{"formula": "HgBeSe2", "sg": "No. 122", "xc": "HSE", "calculated smallest direct gap [eV]": 1.89, "ρ_calc [g/cm^3]": 6.85, "decomposition energy (negative if stable) [meV/atom]": 34}
{"formula": "LiFe(SO4)F", "sg": "No. 12", "xc": "r²SCAN+U", "largest atomic magnetic moment [μB]": 3.49, "saturation magnetic polarisation Js [T]": 0.00, "FM stabilisation energy against the most favourable competing order [meV per magnetic atom]": -1}
{"formula": "Li7Mn20O40", "sg": "P1", "xc": "r²SCAN+U", "ΔHf [eV per atom]": -1.98}
{"formula": "PtWSe3", "sg": "No. 14", "xc": "r²SCAN+rVV10", "net spin moment [μB per atom]": 0.00}
{"formula": "CuHg(SeO3)2", "sg": "P21/c", "case": "(100) surface", "xc": "r²SCAN", "surface energy per unit area [J/m2]": 0.19}
{"formula": "Sr2ZrSe4", "sg": "No. 61", "xc": "r²SCAN", "ρ_calc [g/cm^3]": 4.61, "decomposition energy (negative if stable) [meV/atom]": 71, "cohesive energy per atom [eV per atom]": 4.73}
{"formula": "VPd5S", "sg": "No. 123", "case": "(001) surface", "xc": "r²SCAN", "surface energy per unit area [J/m2]": 0.45}
{"formula": "Al2NbVTe6", "sg": "No. 2", "xc": "r²SCAN+rVV10", "largest atomic magnetic moment [μB]": 2.30, "saturation magnetic polarisation Js [T]": 0.00, "FM stabilisation energy against the most favourable competing order [meV per magnetic atom]": -33}
{"formula": "GaHf2O4", "sg": "No. 1", "xc": "r²SCAN", "ΔHf [eV per atom]": -3.16}
{"formula": "Fe2ZrS7", "sg": "No. 31", "xc": "r²SCAN+rVV10", "ρ_calc [g/cm^3]": 4.22, "decomposition energy (negative if stable) [meV/atom]": 123, "cohesive energy per atom [eV per atom]": 4.53}
{"formula": "Co3Pd5", "sg": "No. 123", "xc": "r²SCAN", "B0 [GPa]": 181}
{"formula": "Pd3InSi4", "sg": "No. 44", "xc": "r²SCAN", "calculated bandgap [eV]": 0.00}
{"formula": "BaCdInBi2", "sg": "No. 119", "xc": "r²SCAN+rVV10", "ρ_calc [g/cm^3]": 7.79, "decomposition energy (negative if stable) [meV/atom]": 108, "cohesive energy per atom [eV per atom]": 2.69, "electronic density of states at the Fermi level N(EF) [per eV per atom]": 0.54}
{"formula": "fluorite-type PtSn2", "sg": "Fm-3m", "xc": "r²SCAN", "volume [A^3/atom]": 22.7, "measured": "volume 22.19 Å³/atom (diffraction)"}
{"formula": "K2CuP", "sg": "No. 63", "xc": "optB86b-vdW", "ρ_calc [g/cm^3]": 2.81, "decomposition energy (negative if stable) [meV/atom]": -32}
{"formula": "CuOs3O8", "sg": "No. 65", "xc": "r²SCAN+U", "ρ_calc [g/cm^3]": 9.91, "electronic density of states at the Fermi level N(EF) [per eV per atom]": 0.334}
{"formula": "Ti4Cr2Ge5", "sg": "Ibam", "case": "double counting: fixed, bands: pbesol, kelvin: 600", "xc": "PBEsol+DMFT at 600 K with a fixed double counting, paramagnetic", "paramagnetic DMFT band gap [eV]": 0.0, "DMFT mass enhancement": 1.44, "coefficient of the T-linear electronic heat capacity per formula unit in DMFT [mJ/(mol K²)]": 29.4, "DMFT persistent local moment [μB]": 0.76, "equal-time local moment from DMFT [μB]": 2.18}
{"formula": "AgGeSiTe4", "sg": "No. 1", "xc": "r²SCAN+rVV10", "net spin moment [μB per atom]": 0.00}
{"formula": "La5PbGe2O", "sg": "No. 140", "xc": "r²SCAN", "net spin moment [μB per atom]": 0.00}
{"formula": "MgZnS2", "sg": "I-42d", "xc": "HSE", "calculated bandgap [eV]": 3.98}
{"formula": "Sn2NbSiS6", "sg": "P21", "xc": "r²SCAN+rVV10", "ΔHf [eV per atom]": -0.77}
{"formula": "Gd3Ni2Pb", "sg": "Cmcm", "xc": "r²SCAN", "volume [A^3/atom]": 23.9}
{"formula": "Hf2Mn3SiH3", "sg": "No. 160", "xc": "r²SCAN", "largest atomic magnetic moment [μB]": 1.87, "saturation magnetic polarisation Js [T]": 0.00, "magnitude of the spin polarisation of the Fermi-level density of states [%]": 0.00, "FM stabilisation energy against the most favourable competing order [meV per magnetic atom]": -34}
{"formula": "KHf2V3O12", "sg": "No. 167", "xc": "r²SCAN+rVV10", "ρ_calc [g/cm^3]": 4.12, "decomposition energy (negative if stable) [meV/atom]": -4, "cohesive energy per atom [eV per atom]": 6.51}
{"formula": "Heusler Co2ZrSn", "sg": "No. 225", "xc": "GGA-PBEsol", "volume [A^3/atom]": 14.9, "measured": "volume 15.13 Å³/atom (diffraction)"}
{"formula": "CuZnAlSe3", "sg": "No. 20", "xc": "r²SCAN", "shear modulus [GPa]": 31, "Young's modulus E [GPa]": 81}
{"formula": "TiFeIrSi", "sg": "No. 216", "case": "(211) surface", "xc": "r²SCAN", "surface energy per unit area [J/m2]": 2.30}
{"formula": "TiO(NO3)2", "sg": "No. 11", "xc": "r²SCAN+rVV10", "net spin moment [μB per atom]": 0.00}
{"formula": "Lu3RhO6", "sg": "P21/c", "xc": "r²SCAN+rVV10", "ΔHf [eV per atom]": -3.09}
{"formula": "Rb4Ti2NH2OF15", "sg": "No. 1", "xc": "r²SCAN", "B0 [GPa]": 19}
{"formula": "BBi", "sg": "No. 67", "xc": "r²SCAN+rVV10", "volume [A^3/atom]": 19.4}
{"formula": "CoSbO4", "sg": "I41md", "xc": "HSE", "calculated bandgap [eV]": 3.49}